Compound, Space group, System, Functional, Remark, Result, measured
monoclinic Cr6 Na3 O13, C2/m, -, PBE+U, -, lattice constant a 14.64 angstrom; lattice constant b 3.824 angstrom; c-axis lattice parameter 9.266 angstrom; angle β between the conventional lattice vectors a and c 100.4 degrees, -
Mo, Im-3m, at 2 GPa, DFT-PBEsol, -, D(E) averaged from about 0.2 eV below to about 0.2 eV above E_F 0.612 states/eV per atom; average electron speed at the Fermi level 8.116 10⁵ m/s; m.p. 2866 K, "Mo (bcc, Im-3m) at ambient pressure: melting point 2903 K"
tetragonal SiS2, I-42d, under biaxial strain of -0.75% in the (001) plane, DFT (LDA), -, calculated band gap 2.6 eV, -
monoclinic In4 O4 Se1 Te1, C2/m, -, DFT-PBE, -, D(E) averaged from about 0.2 eV below to about 0.2 eV above E_F 0.233 states/eV per atom, -
rhombohedral ordered Ge0.5Sn0.5N, R-3m, -, optB88-vdW, -, atomic volume 14 A^3/atom, -
cubic Hf1 Si1 W1, F-43m, -, MACE-MPA-0 (machine-learned potential), -, formation energy 0.5 eV per atom, -
Al1 Sb1, -, -, HSEsol, -, calculated band gap 1.8 eV, "band gap 1.6 eV (zincblende, 0 K)"
rutile-type CoF2, -, under biaxial strain of -3.6% in the (001) plane, DFT-r2SCAN, -, maximum local spin moment 2.738 Bohr magnetons; strain energy 16.88 meV per atom; mean in-plane stress (negative in compression) -6.371 GPa, "unstrained CoF2 (P42/mnm): ordered moment 2.57 μB (for Co, at a low temperature)"
B2 RuAl, -, -, PET-MAD-S 1.6 (machine-learned potential), -, bulk elastic modulus 200 GPa, "bulk modulus 208 GPa (polycrystal, experimental column of Table 8)"
monoclinic Al8 Cu2 Pt1 Ru1, C2, -, SevenNet-l3i5 (machine-learned potential), -, formation energy -0.5 eV per atom, -
tetragonal H1 I1 K1 Na1, P4mm, -, WC, -, lowest optical phonon frequency at Γ (imaginary shown as negative) 41.46 cm⁻¹, -
ScTi3C4, Cmmm, "+3% biaxial strain in the (010) plane, other dimensions held", DFT-PBEsol, -, D(E) averaged from about 0.2 eV below to about 0.2 eV above E_F 0.286 states/eV per atom; strain energy 31.11 meV per atom; mean in-plane stress (negative in compression) 15.07 GPa, -
wurtzite GaP, P63mc, -, PBE+D3, -, electron band mass 0.18 m₀, "GaP (F-43m): electron mass 0.34 m_e (300 K, optical)"
beta-Nb2N, -, -, optB88-vdW, doubtful: it includes the strain energy of another functional's geometry, formation energy -1.1 eV per atom, "formation enthalpy -255.6 kJ/mol (298.15 K, combustion bomb calorimetry)"
orthorhombic ordered Ge0.8Si0.2, Imma, under biaxial strain of -2% in the (010) plane, DFT-PBEsol, -, largest Ge–ligand distance in the first coordination shell 2.438 angstrom; perpendicular strain ε_⊥ along the (010) normal 1.023 %, -
hexagonal Ag1 Ga2 Zr6, P-62m, -, SevenNet-0 (machine-learned potential), -, atomic volume 21 A^3/atom, -